When AuCu3 (Pmm2) is calculated with DFT-r2SCAN, the mean density of states in a window of roughly ±0.2 eV centred on E_F is 0.314 states/eV per atom, the Hill-averaged shear modulus G_H is 42.00 GPa, the modulus of elasticity (Hill average) is 115.7 GPa, the ν_VRH is 0.377, the polycrystalline longitudinal sound velocity is 4.179 km s⁻¹ and the shear sound speed (polycrystalline) is 1.857 km s⁻¹. Measurements on AuCu3 (fcc, Fm-3m) find a Young's modulus of 114.74 GPa (polycrystal).

We ran DFT-r2SCAN on CaPb4Te5 (R-3m) and found that its computed direct band gap is 1.282 eV.

We ran DFT (LDA) on SbTeU (P4/nmm) and found that its net spin moment is 0.81 Bohr magnetons per atom. Experimentally, it has a saturation moment per atom of 0.64 μB (5 K, spontaneous moment from easy-axis magnetisation).

When Sc2Au2Zn3 (C2/m) is calculated with r²SCAN-L, the mean density of states in a window of roughly ±0.2 eV centred on E_F is 0.540 states/eV per atom.

When stillwellite-type lead borophosphate ((10-10) in-plane biaxial strain of +2.4%) is calculated with DFT-HSE06, the computed direct band gap is 5.927 eV and the median of the optical transition energies is 11.61 eV.

We ran DFT-PBEsol on stannite-type CdCu2SnTe4 (+3% strain along [100], no Poisson relaxation) and found that its energy relative to the unstrained structure is 5.205 meV/atom and its tension-positive uniaxial stress is 1.919 GPa.

When Fe2Ni3V (P4/mmm) (+2.4% biaxial strain parallel to (001), zero out-of-plane strain) is calculated with DFT-r2SCAN, the net spin moment is 1.19 Bohr magnetons per atom.

We ran HISS on Ca3OZn (Pm-3m) (+2% biaxial strain parallel to (110), zero out-of-plane strain) and found that its mean density of states in a window of roughly ±0.2 eV centred on E_F is 0.407 states/eV per atom, its energy relative to the unstrained structure is 6.206 meV/atom and its direction-averaged in-plane stress σ_ip (positive for tension) is 2.177 GPa.

When HfMo2O8 (hafnium molybdate) (P-3m1) is calculated with rev-vdW-DF2, the m_e* is 0.89 m0.

When ordered Mn3Si0.5Ge0.5C (I-42m) ((001) in-plane biaxial strain of +2%) is calculated with DFT-PBEsol (remark: doubtful), the mean density of states in a window of roughly ±0.2 eV centred on E_F is 0.533 states/eV per atom, the near-E_F spin polarization is -0.13 %, the maximum spin magnetic moment on a single atom is 1.600 μB, the energy relative to the unstrained structure is 13.09 meV/atom and the direction-averaged in-plane stress σ_ip (positive for tension) is 9.726 GPa.

We ran DFT-r2SCAN on Co3V (Pm-3m) (+3% biaxial strain parallel to (111), zero out-of-plane strain) and found that its mean nearest-neighbour distance is 2.483 Å, its shortest Co nearest-neighbour distance is 2.483 Å and its maximum distance from Co to its first-shell neighbors is 2.532 Å.

When Al7As3Sb4 (R3) (in the Ga7As3Sb4 lattice) is calculated with HSEsol, the computed VBM–CBM gap is 1.74 eV.

When AlAu8 (C2/m) is calculated with PET-OMat-S (machine-learned potential) (remark: doubtful: it relaxed to a cell whose proportions differ from the given one's by over 8%), the average volume per atom is 17.6 Å3/atom.

We ran PET-OMat-S (machine-learned potential) on NbW4 (I4/m) and found that its formation energy per atom is -0.04 eV atom⁻¹.

When Mg5Se3Te3Zn (P3m1) is calculated with DFT (LDA), the m_e* is 0.16 m0.

When Au4Mn2Ni3 (C2/m) is calculated with DFT-r2SCAN, the average volume per atom is 14.5 Å3/atom.

We ran DFT-r2SCAN on AgAl3Ti (P3m1) (under an applied pressure of 5 GPa) and found that its average volume per atom is 17.2 Å3/atom.

We ran DD-PBE0 on C7H3ClN2O2 (P-1) and found that its computed direct band gap is 5.384 eV.

When wurtzite cadmium selenide (uniaxially strained by +1.2% along [1-100]) is calculated with DD-r²SCANH, the computed direct band gap is 1.890 eV. In experiments on unstrained CdSe (P63mc), the band gap is 1.7 eV (bulk).

When ordered Cd0.375Hg0.25Zn0.375S (P3m1) is calculated with Stillinger-Weber (force field), the lowest optical phonon frequency at Γ (imaginary shown as negative) is 26.36 cm⁻¹.

We ran MACE-MPA-0 (machine-learned potential) on MnTaNb (P3m1) (remark: without LO-TO splitting) and found that its maximum zone-center phonon frequency (no LO-TO splitting) is 201 cm⁻¹.

When Ag5Cu3 (I4mm) is calculated with EAM (force field), the stiffness matrix element C44 is 53.91 GPa, the ν_VRH is 0.369, the polycrystalline longitudinal sound velocity is 4.037 km s⁻¹, the shear sound speed (polycrystalline) is 1.841 km s⁻¹ and the Θ_D (elastic) is 248.0 K.

We ran r²SCAN-L on Mg6O8Pb (Fm-3m) (remark: doubtful) and found that its hole conductivity effective mass (directional harmonic mean) is 1.539 m0.

We ran DFT-r2SCAN on CSi5Sn4 (R3m) (under an applied pressure of 1.5 GPa) and found that its mean density of states in a window of roughly ±0.2 eV centred on E_F is 0.059 states/eV per atom.